Calculated properties

Within r²SCAN, Ba5Ga5Sn (space group P-6m2) (+3.6% biaxial strain in the (0001) plane) (remark: doubtful) is found to have a strain energy of 7.257 meV atom⁻¹.
BeCdGe2P4 (space group I-4) was studied in PET-OMAD-S (machine-learned potential), where its frequency of the lowest Γ-point optical mode (negative values denote imaginary frequencies) equals 88.53 cm⁻¹.
Within MACE-MPA-0 (machine-learned potential), TiVCo4 (space group F-43m) (remark: without LO-TO splitting) is found to have a highest phonon wavenumber at q = 0 (without LO–TO splitting) of 366 cm⁻¹.
Within HSE06+BSE, Ba2Zn4Si3GeO14 (space group Pm) is found to have a RI at 589 nm (incl. excitons) of 1.761.
Within SevenNet-0 (machine-learned potential), zinc metastannate (ZnSnO3) (space group Amm2) (remark: without LO-TO splitting) is found to have a highest phonon wavenumber at q = 0 (without LO–TO splitting) of 695 cm⁻¹.
BiSb3P4Se4 (space group P1) was studied in r²SCAN+D3(BJ), where its compression modulus equals 19 GPa.
Within PET-OMat-S (machine-learned potential), YAu4Ga (space group Cmmm) is found to have a compression modulus of 106 GPa.
Within HSE, Sr3Mg4La (space group P4/mmm) (on the lattice of Ba3Mg4La) is found to have a mean density of states in a window of roughly ±0.2 eV centred on EF of 0.820 states/eV per atom.
Within HISS, FeCoF6 (space group R-3) is found to have a maximum local spin moment of 4.305 μB.
GdY2Ag3In3 (space group Amm2) (-0.5% biaxial strain in the (001) plane) was studied in GGA-PBEsol, where its net magnetization equals 0.79 μB/atom.
Zn4InGaO7 (space group P63/mmc) was studied in MACE-MPA-0+D3(BJ) (machine-learned potential), where its shear modulus (VRH average) equals 46.61 GPa, its VRH Young's modulus equals 126.2 GPa, its elastic stiffness coefficient c11 equals 208.4 GPa, its elastic stiffness coefficient c12 equals 122.5 GPa, its elastic stiffness coefficient c13 equals 99.79 GPa and its elastic stiffness coefficient c33 equals 235.9 GPa.
VIrCoGe (space group P4mm) was studied in TM, where its mean density of states in a window of roughly ±0.2 eV centred on EF equals 1.254 states/eV per atom and its average vF equals 2.022 10⁵ m/s.
Within rSCAN, Ga3P2As (space group Immm) is found to have a calculated band gap of 0.00 eV.
Within MACE-MPA-0 (machine-learned potential), Cr2Ir3Zn (space group P4/mmm) is found to have a shear modulus (VRH average) of 132.1 GPa, a VRH Young's modulus of 337.5 GPa, an elastic stiffness coefficient c11 of 470.6 GPa, an elastic stiffness coefficient c12 of 87.15 GPa, an elastic stiffness coefficient c13 of 193.3 GPa and an elastic stiffness coefficient c33 of 390.2 GPa.
Experimentally, CsNpCuS3 (Cmcm) has a = 3.964, b = 15.162, c = 10.203 Å (single crystal, 100 K, single-crystal X-ray diffraction, on the paper's own axes). Within GGA-PBEsol, CsNpCuS3 (space group Cmcm) is found to have an a-axis length of 3.924 Å, a lattice constant b of 15.11 Å, a cell length c of 10.07 Å, a D_calc of 5.892 g/cm3, an average nearest-neighbor distance of 2.545 Å and a distance from sulfur to the closest atom in its first coordination shell of 2.276 Å.
Within EAM (force field), Ag2NiAu (space group P4/mmm) is found to have a cell volume per atom of 15.7 Å3/atom.